Calculated properties

GaAlS3 (space group Cc); PET-OMat-S (machine-learned potential); Voigt–Reuss–Hill shear modulus 23.53 GPa; Young's modulus E in the Hill approximation 56.13 GPa; ν$_{H}$ 0.193; longitudinal wave velocity of the polycrystalline aggregate 4.687 km s⁻¹; transverse sound velocity v$_{t}$ of the polycrystalline aggregate 2.892 km s⁻¹; Debye temperature from elastic wave velocities 335.1 K
CaHe2TiF6 (space group Fm-3m); PBEsol; Voigt–Reuss–Hill shear modulus 25.60 GPa; Young's modulus E in the Hill approximation 67.43 GPa; C11 156.5 GPa; C12 13.87 GPa; C44 10.72 GPa
Ca$_{4}$Sc$_{4}$Ga$_{2}$O$_{13}$ (space group I$\bar{4}$2m); PBEsol; Voigt–Reuss–Hill shear modulus 21.42 GPa; Young's modulus E in the Hill approximation 59.06 GPa; frequency of the highest optical mode at Γ in the computed cell 698.7 cm^-1; formation energy referenced to the I$\bar{4}$3m phases of Ca$_{4}$Sc$_{6}$O$_{13}$ and Ca$_{4}$Ga$_{6}$O$_{13}$ 3.660 meV atom⁻¹; ν$_{H}$ 0.378; longitudinal wave velocity of the polycrystalline aggregate 6.119 km s⁻¹
ScCd$_{2}$ (space group P6/mmm); PET-OMAD-S (machine-learned potential); Voigt–Reuss–Hill shear modulus 35.20 GPa; Young's modulus E in the Hill approximation 90.27 GPa; C11 146.2 GPa; C12 55.45 GPa; C13 34.85 GPa; C33 97.39 GPa
In$_{4}$GaP$_{5}$ (space group Imm2); PET-OMAD-S+D3(BJ) (machine-learned potential); Voigt–Reuss–Hill shear modulus 32.13 GPa; Young's modulus E in the Hill approximation 84.00 GPa; ν$_{H}$ 0.307; Vickers hardness predicted by an empirical model 4.852 GPa; longitudinal wave velocity of the polycrystalline aggregate 4.897 km s⁻¹; transverse sound velocity v$_{t}$ of the polycrystalline aggregate 2.583 km s⁻¹
rock-salt YS (space group Fm$\bar{3}$m); PET-OMAD-S (machine-learned potential); Voigt–Reuss–Hill shear modulus 40.73 GPa; Young's modulus E in the Hill approximation 107.1 GPa; C11 244.8 GPa; C12 21.95 GPa; C44 17.50 GPa; ν$_{H}$ 0.315 [measured: shear modulus = 48.88 GPa (NaCl type, polycrystal), Young's modulus = 125.5 GPa (single crystal, isotropic average of ultrasonic single-crystal elastic constants), C11 = 250 GPa, C12 = 20 GPa, C44 = 30 GPa, Poisson's ratio = 0.284 (NaCl type, polycrystal)]
GaAl$_{2}$N$_{2}$P (space group Cm); PBEsol; Voigt–Reuss–Hill shear modulus 79.58 GPa; Young's modulus E in the Hill approximation 201.3 GPa; ν$_{H}$ 0.265; Vickers hardness predicted by an empirical model 12.02 GPa; longitudinal wave velocity of the polycrystalline aggregate 8.113 km s⁻¹; transverse sound velocity v$_{t}$ of the polycrystalline aggregate 4.590 km s⁻¹
In$_{2}$AsBi (space group I$\bar{4}$2d); PET-MAD-S 1.6 (machine-learned potential); Voigt–Reuss–Hill shear modulus 21.45 GPa; Young's modulus E in the Hill approximation 55.43 GPa; C11 61.94 GPa; C12 34.85 GPa; C13 35.39 GPa; C33 64.20 GPa
Hf$_{2}$RhNi (space group P4/mmm); PET-OMat-S (machine-learned potential); Voigt–Reuss–Hill shear modulus 20.95 GPa; Young's modulus E in the Hill approximation 60.21 GPa; C11 163.1 GPa; C12 159.7 GPa; C13 145.9 GPa; C33 208.1 GPa
Rb3CsHFBr2 (space group Pm, monoclinic); PBEsol; Voigt–Reuss–Hill shear modulus 5.50 GPa; Young's modulus E in the Hill approximation 14.22 GPa; frequency of the highest optical mode at Γ in the computed cell 530.5 cm^-1; formation energy referenced to the P2/m phases of Rb$_{4}$HFBr$_{2}$ and Cs$_{4}$HFBr$_{2}$ 1.807 meV atom⁻¹; ν$_{H}$ 0.292; longitudinal wave velocity of the polycrystalline aggregate 2.277 km s⁻¹
Rb3KBr3ClF4 (space group Amm2, orthorhombic); SevenNet-l3i5 (machine-learned potential); Voigt–Reuss–Hill shear modulus 6.26 GPa; Young's modulus E in the Hill approximation 16.65 GPa; frequency of the highest optical mode at Γ in the computed cell 320.7 cm^-1; formation energy referenced to the Amm2 phases of KRb$_{3}$Cl$_{4}$F$_{4}$ and KRb$_{3}$Br$_{4}$F$_{4}$ -2.261 meV atom⁻¹; ν$_{H}$ 0.331; longitudinal wave velocity of the polycrystalline aggregate 2.766 km s⁻¹
GeSi$_{4}$ (space group C2/m); PBEsol; Voigt–Reuss–Hill shear modulus 59.89 GPa; Young's modulus E in the Hill approximation 146.7 GPa; ν$_{H}$ 0.225; Vickers hardness predicted by an empirical model 9.043 GPa; longitudinal wave velocity of the polycrystalline aggregate 7.505 km s⁻¹ [measured: Si0.8Ge0.2 (alloy, Fd-3m): Young's modulus = 141 GPa (polycrystal, n-type, spark plasma sintered, nanoindentation), Poisson's ratio = 0.235 (polycrystal, n-type, ball milled and hot pressed), nanoindentation hardness = 13.7 GPa (polycrystal, n-type, ball milled, spark plasma sintered)]